First-principles data

Compound & Space group & Case & lab value & Theory & Remark & Result \\
\hline
calcium thorium copper silicide CaTh$_2$Cu$_3$Si$_3$ & P-6m2 & - & - & r2SCAN & - & magnetic moment 0.00 μB per atom \\
Rb$_2$GeSe$_3$ & C2/m & - & - & HSE06 & - & theoretical VBM–CBM gap 2.45 eV \\
intermetallic TbZrNi$_2$Bi$_2$ & P-4m2 & - & - & r2SCAN & 4f levels left out & theoretical VBM–CBM gap 0.00 eV \\
BaPbSi2O6 & P21 & - & - & r²SCAN+rVV10 & - & magnetic moment 0.00 μB per atom \\
CaNaSb$_3$O$_9$ & R-3 & - & - & PBEsol & - & formation energy per atom -1.84 eV atom⁻¹ \\
Ir3Sn3B & P-62m & - & - & r2SCAN & - & magnetic moment 0.00 μB per atom \\
D022 Ni$_3$V(112) slab & - & no spin & - & PBE & - & electron work function 4.97 eV \\
intermetallic Li$_2$Ti$_4$Os$_2$Rh$_3$(001) slab & I4/mmm & - & - & r²SCAN+rVV10 & - & electron work function 3.01 eV \\
MoS2 with 30% WS2, doped with 10^20.7 cm⁻³ Nb, grown at 1100 °C with anion share 1 and 10^−4 bar of hydrogen, annealed at 675 °C & - & - & - & VASP (PBEsol) & hydrogen from H2 or its compound with the anion, whichever gives it the lower chemical potential & log10 of the hole concentration in cm⁻³ 20.70; acceptor ionisation energy 0.102 eV; log₁₀ solid solubility (cm⁻³) 20.88; supersaturation Δμ -0.144 eV \\
HfPdAg & I4mm & - & - & r2SCAN & - & volume 17.6 Å3/atom \\
calcium lanthanum oxide Ca$_4$LaO$_5$ & I4/mmm & (001) face & - & r2SCAN & - & surface energy σ 0.60 J m⁻² \\
half-Heusler yttrium palladium bismuthide & F-43m & - & band gap = 0.1 eV (4.6 K, scanning tunnelling spectroscopy) & r2SCAN & - & theoretical VBM–CBM gap 0.18 eV \\